MgSc₄PdCu₂ (R-3m) was studied in r²SCAN, where its V/N equals 18.6 Å³/atom.
Within PBEsol, ZrIrAlGa (Cmc2₁) is found to have a V/N of 16.6 Å³/atom.
Ag₆BiPSe₈ (F-43m) was studied in PBEsol, where its V/N equals 25.9 Å³/atom.
Within PET-OMat-S (machine-learned potential), ditantalum carbide (Pnma) is found to have a V/N of 13.9 Å³/atom. In experiments on Ta2C (P-3m1), the volume is 13.77 Å³/atom (293 K, diffraction).
Within PET-OMat-S (machine-learned potential), Pt₂NiPd₅Ge₄Si₄ (I4mm) is found to have a V/N of 15.1 Å³/atom.
theta-aluminium oxide was studied in MACE-MPA-0 (machine-learned potential), where its V/N equals 9.7 Å³/atom. In the lab, Al2O3 (C2/m) shows a volume of 9.37 Å³/atom (diffraction).
ordered Ga₀.₂₅Al₀.₇₅Sb₀.₅As₀.₅ (Amm2) was studied in SCAN, where its V/N equals 25.9 Å³/atom.
Within r²SCAN, ordered BeZn₀.₅Cd₀.₅S₀.₅Te₁.₅ (C2) is found to have a V/N of 24.6 Å³/atom.
tantalum monoarsenide (Cmcm) was studied in PBEsol, where its V/N equals 16.7 Å³/atom.
Within r2SCAN+D3(BJ)-ATM, Ga₂Ge₂O₇ (P2₁/c) is found to have a V/N of 11.8 Å³/atom.
Within HSE06, BaAlAs2O8 (P-3m1) is found to have a V/N of 14.9 Å³/atom.
Within LDA, ScMo2Al2In2 (Imm2) is found to have a V/N of 17.5 Å³/atom.